DFT results

r2SCAN+SOC predicts that CuLaLu2 in P4mm has an atomic volume of 26.5 Å3/atom.
Experimentally, SiO2 (P3221) has a volume of 12.58 Å³/atom (diffraction). rSCAN predicts that α-quartz SiO2 in P3221 has an atomic volume of 12.6 Å3/atom.
EAM (force field) gives Ag3Pt in Pm-3m (P = 2 GPa) an atomic volume of 15.7 Å3/atom.
Experimentally, AlAs (F-43m) has a volume of 22.67 Å³/atom (diffraction). GFN1-xTB (tight binding) gives SC16 aluminium arsenide an atomic volume of 19.4 Å3/atom.
DFT-PBEsol gives C2N3Ru3Ta2 in P3m1 an atomic volume of 10.6 Å3/atom.
DFT-r2SCAN gives AuAlSe2 in I-42d an atomic volume of 24.2 Å3/atom.
SG4 predicts that ordered In0.25Al0.75P0.5Sb0.25As0.25 in Amm2 (P = 3 GPa) has an atomic volume of 23.1 Å3/atom.
Measurements on unstrained Ir3Nb (Pm-3m) find a volume of 14.72 Å³/atom (diffraction). SCAN gives Ir3Nb in Pm-3m (uniaxial strain ε = +1% along [111]) an atomic volume of 14.4 Å3/atom.
DFT-r2SCAN predicts that CdMg2S6Zn3 in P3m1 has an atomic volume of 17.4 Å3/atom.
DFT-PBEsol predicts that BaAsO3 in Fm-3m has an atomic volume of 12.9 Å3/atom.
GFN1-xTB (tight binding) gives chalcopyrite Ga0.5Al0.5As an atomic volume of 22.8 Å3/atom.
HISS predicts that Al3AsBPSb2 in Amm2 has an atomic volume of 22.5 Å3/atom.